Formula; Space group; System; Theory; Result; measured
HfVTe4; P2/m; sheet, 1 layer; PBE+D3(BJ); workfunction 4.80 eV; -
α-platinum dioxide; P6_3mc, #186; -; vdW-DF-cx; computed band gap 1.27 eV; PtO2 (P-3m1): band gap = 1.3 eV (film, optical)
InGa2P3; I-4m2, #119; (100)-oriented surface, 7.9 Å film; DFT-PBEsol; computed smallest direct gap 1.441 eV; -
cubic scandium nitride; -; (110)-oriented surface, 9.5 Å film; DFT-PBEsol; surface energy γ 2.87 J m⁻²; -